Calculated properties

Formula & Symmetry & System & Theory & Remark & Result & measured \\
\hline
tetragonal HfNbTi₃C₅(110) surface & I4mm & film thickness 6.6 Å & DFT (r2SCAN) & - & work function φ 3.91 eV & - \\
Ta2Nb2CrN5 & I4mm & - & BEEF-vdW & not the ground state & electronic density of states near the Fermi level (within about 0.2 eV) 0.426 states/eV per atom; degree of spin polarisation around EF 6.95 %; largest local magnetic moment (spin contribution) 2.754 μ_B & - \\
hexagonal Mn₃Sn(0001) surface & P6₃/mmc & film thickness 4.2 Å & DFT (PBEsol) & - & net magnetic moment μ 1.86 Bohr magnetons per atom & - \\
monoclinic CaAuBiSe₃(010) surface & P2₁/m & film thickness 4.0 Å & DFT (PBEsol) & - & electron affinity 4.07 eV & - \\
hexagonal Ca₃PdAl₃Ge₂(10-10) surface & P-62m & film thickness 12.0 Å & r2SCAN+SOC & doubtful: it includes the strain energy of another functional's geometry & surface energy γ 1.09 J/m2 & - \\
rhombohedral ordered Sc₀.₄In₀.₆N(11-20) surface & R3m & film thickness 3.5 Å & DFT (r2SCAN) & - & surface energy γ 1.42 J/m2 & - \\
CaRh2Al2 & P4/nmm & (100) surface, 4.3 Å film & DFT (r2SCAN) & - & work function φ 3.05 eV & - \\
tetragonal Ca₂IrInN & P4/mmm & Pt-on-Ir substitution, substitution level 1/6 & DFT-LDA & - & electronic density of states near the Fermi level (within about 0.4 eV) 0.471 states/eV per atom & - \\
Na2LiRhCl6 & R3 & neutral Rh interstitial, 30-atom cell, from the pure elements & r2SCAN+D3(BJ)-ATM & doubtful: it includes the strain energy of another functional's geometry & E_f 2.14 eV & - \\
tetragonal Na₂MnSiSe₄ & P-4 & neutral Mn-on-Na antisite (site 1 of 3), relative to the pure elements, supercell of 32 atoms & hybrid DFT (HSE06) & doubtful: it includes the strain energy of another functional's geometry & E_f 2.18 eV & - \\
monoclinic BiSb₃Te₆ & Pm & two-dimensional (2D) nanosheet, 1-layer-thick film & PBE0@PBE & - & computed direct gap Eg,dir 1.826 eV & bulk BiSb3Te6 (alloy, R-3m): band gap = 0.17 eV (FTIR absorption edge) \\
VS2 & Cmce & sheet, 1 layer & rev-vdW-DF2 & - & mean NN distance 2.353 Å; thickness d from the bottommost to the topmost atom 2.977 Å; a-axis length 3.156 Å & - \\
orthorhombic ordered Hf₀.₅Ti₀.₅Nb₃ & Cmmm & vanadium-on-Nb substitution (next to 2 Hf, 10 Nb and 2 Ti), substitution level 1/24 & DFT (r2SCAN) & - & electronic density of states near the Fermi level (within about 0.4 eV) 1.450 states/eV per atom & - \\
monoclinic ordered Zn₀.₅Cd₀.₅O & Cm & - & DFT (PBEsol) & - & average volume per atom 13.7 Å3/atom & - \\
Hg3Zn5S6Se2 & P3m1 & neutral Se vacancy (site 1 of 2), 48-atom cell & DFT (r2SCAN) & - & avg. 1NN radial relaxation around the defect (+ outward, − inward) -0.418 Å; largest host-atom relaxation distance 0.659 Å & - \\
monoclinic ordered Al₀.₇₅Ga₀.₂₅Te₀.₂₅Se₀.₂₅S₀.₅ & Pm & - & hybrid DFT (HSE06) & doubtful: it includes the strain energy of another functional's geometry & E_form -0.71 eV atom⁻¹ & - \\
stannite Cu₂ZnSnSe₄ & - & C-on-Se substitution, substitution level 1/16 & vdW-DF-cx & doubtful: it includes the strain energy of another functional's geometry & substitution energy 3.61 eV & - \\
Sr3Mg4Au4 & Immm & Li substituting for Au (9-fold site), 1 in 12 & r2SCAN+SOC & - & electronic density of states near the Fermi level (within about 0.4 eV) 0.474 states/eV per atom & - \\
cubic perovskite SrFeO3 & Pm-3m & Zr substituting for Sr, 25% Zr & optB88-vdW+U & - & electronic density of states near the Fermi level (within about 0.4 eV) 0.160 states/eV per atom; degree of spin polarisation around EF 94.69 %; M_tot per cell 18 μ_B; largest local magnetic moment (spin contribution) 4.014 μ_B & - \\
Ga5Al3P8 & Pmm2 & - & hybrid DFT (HSE06) & - & computed widest gap in the density of states around EF 2.163 eV; computed E_LUMO − E_HOMO 2.163 eV & - \\
cubic SnPtGe & F-43m & - & hybrid DFT (HSE06) & doubtful: it includes the strain energy of another functional's geometry & E_form -0.41 eV atom⁻¹ & - \\
orthorhombic Sc₃As₂S & Immm & - & MS-PBEl & doubtful: it includes the strain energy of another functional's geometry & E_form -1.61 eV atom⁻¹ & - \\
monoclinic W₄SnS₁₀ & Cm & - & HISS & - & computed E_gap 0.21 eV & - \\
La2Rh3Ni & R-3m & Au substituting for Rh, 1 in 12 & DFT (PBEsol) & - & electronic density of states near the Fermi level (within about 0.4 eV) 0.645 states/eV per atom & - \\
W2SnS5Te & Cm & sheet, 2 layers & HISS & doubtful & IP 6.35 eV & - \\
HfGa2-type TiAl₂ & - & W-on-Ti substitution, substitution level 1/8 & DFT (PBEsol) & - & electronic density of states near the Fermi level (within about 0.4 eV) 0.500 states/eV per atom & - \\
monoclinic ordered PdGe₀.₂₅Si₀.₇₅ & Pm & Zn-on-Si substitution (site 3 of 3), substitution level 1/12 & PET-OMat-S (machine-learned potential) & - & substitution energy -0.17 eV & - \\
monoclinic ordered Mg₀.₇₅Zn₀.₂₅Pt & C2/m & Hg-on-Zn substitution, substitution level 1/4 & SCAN+rVV10 & - & electronic density of states near the Fermi level (within about 0.4 eV) 0.241 states/eV per atom & - \\
CaSc4Pd5 & P4/mmm & (110) surface, 9.4 Å film & HSE12s & - & computed E_gap 0.00 eV & - \\
Ni5Ga6 & Immm & - & DFT (PBEsol) & - & lowest Γ-point phonon frequency excluding acoustic modes (imaginary reported as negative) 97.99 cm-1 & - \\
Ta3Nb3B8 & P-1 & - & DFT (r2SCAN) & - & E_form -0.83 eV atom⁻¹ & - \\
sanguite (KCuCl₃) & - & (001)-oriented surface, film thickness 8.6 Å & vdW-DF2 & not the ground state & largest local magnetic moment (spin contribution) 0.178 μ_B & - \\